formula; space group; method; bulk modulus B [GPa]; measured
BaCl6Cs2Pb; P21/c; r2SCAN+rVV10; 20; -
NbO5Ti4; C2/m; DFT (r2SCAN); 201; -
Cu2Si2As3P; Pmn21; DFT (r2SCAN); 87; -
cadmium tellurite; Pbca; DFT (r2SCAN); 62; -
Al2Ge2O7; P2/m; DFT (r2SCAN); 213; -
CaHgSi; F-43m; r2SCAN+rVV10; 53; -
LaNiO4; P-1; r2SCAN+U; 111; -
InN2Y; P3m1; DFT (r2SCAN); 139; -
In2PtSe4; I4/m; r2SCAN+rVV10; 34; -
Cd2LiTe4Y; P-3m1; r2SCAN+rVV10; 36; -
double perovskite AlCa2O6Ta; -; DFT (r2SCAN); 192; -
CsGaSnTe4; P4/n; r2SCAN+rVV10; 7; -
InI3; P-3; DFT (r2SCAN); 14; -
BBeTa; I41md; DFT (r2SCAN); 255; -
Mg2HgZnSb4; P21; DFT (r2SCAN); 44; -
GdFeNi4; Pmma; DFT (r2SCAN); 152; -
C3Nb4S2; P-3m1; r2SCAN+rVV10; 114; -
Cd4STe3; Pmm2; r2SCAN+rVV10; 46; -
HgMg4Te8Zn3; P-4; r2SCAN+rVV10; 44; -
Cu2LiS2; I-42d; DFT (r2SCAN); 79; -
BaCaN3Ta; Cc; DFT (r2SCAN); 93; -
La6Mg23Bi; Fm-3m; DFT (r2SCAN); 40; -
Ba4O15Sn5Sr; P4/mmm; DFT (r2SCAN); 160; -
LaMg2N4Ta; I-42m; DFT (r2SCAN); 118; -
GeO16Sn7; Immm; DFT (r2SCAN); 210; -
CuOTl; C2/c; r2SCAN+U; 22; -
rocksalt lanthanum mononitride; Fm-3m; r2SCAN+rVV10; 135; bulk modulus 135 GPa (rocksalt (B1), powder, 300 K, high-pressure XRD)
AgAuZn2; Fm-3m; DFT (r2SCAN); 124; -
Ca5O24V6Zn4; I4122; r2SCAN+U; 107; -
AuCu2Se4V; P-3m1; DFT (r2SCAN); 69; -
N3Ta2; P-4m2; r2SCAN+rVV10; 362; N3Ta2 (Pnma): bulk modulus 319 GPa (powder, experimental bulk modulus from cited work)
O7P2V2; C2/c; DFT (r2SCAN); 124; -